{"formula": "zircon-type scandium orthovanadate", "case": "biaxially strained by -1.5% in the (110) plane", "observed": "unstrained ScVO4 (I41/amd): volume = 11.72 Å³/atom (diffraction)", "xc": "DFT (r2SCAN)", "cell volume per atom [Å^3/atom]": 11.7}
{"formula": "C14H16N2S6", "sg": "P-1", "case": "pressure: 4 GPa", "xc": "DFT (LDA)", "calculated lowest direct bandgap [eV]": 1.207}
{"formula": "Sc4SSe3Te2", "sg": "R3m", "xc": "rev-vdW-DF2", "cell volume per atom [Å^3/atom]": 25.3}
{"formula": "C4H6I2N2Zn", "sg": "Cmcm", "case": "at 8 GPa", "xc": "PBEsol+D3(BJ)", "calculated band gap [eV]": 2.78}
{"formula": "Pt2ZnPb2", "sg": "P-3m1", "case": "on the lattice of Pt2ZnGa2", "xc": "DFT (r2SCAN)", "near-Fermi-level density of states (DOS, window half-width ≈ 0.2 eV) [states/eV per atom]": 0.381, "C11 [GPa]": 341.0, "C12 [GPa]": 341.4, "C13 [GPa]": 291.5, "C33 [GPa]": 538.1, "C44 [GPa]": 59.71}
{"formula": "RbCuCaS2", "sg": "Cmme", "xc": "hybrid DFT (HSE06)", "E_f [eV/atom]": -1.30}
{"formula": "RuCo2Pt4Ni", "sg": "P2/m", "xc": "DFT (r2SCAN)", "remark": "doubtful: it includes the strain energy of another functional's geometry", "E_f [eV/atom]": -0.08}
{"formula": "CaFe3O4", "sg": "Pm-3m", "case": "UUD spin structure", "xc": "hybrid DFT (HSE06)", "magnetic moment [μ_B/atom]": 0.50}